formula & space group & case & experimental value & functional & result \\
\hline
ordered Sn₀.₅Si₀.₅O₂ & Cc, monoclinic & - & - & PBE+D3(BJ) & computed band gap 2.84 eV \\
Fe₆ZrGe₆ & P6/mmm, hexagonal & biaxially strained by -1.2% in the (112̄0) plane & unstrained Fe6ZrGe6 (P6/mmm): volume 13.59 Å³/atom (diffraction) & MACE-MPA-0 (machine-learned potential) & volume 13.6 Å³ per atom \\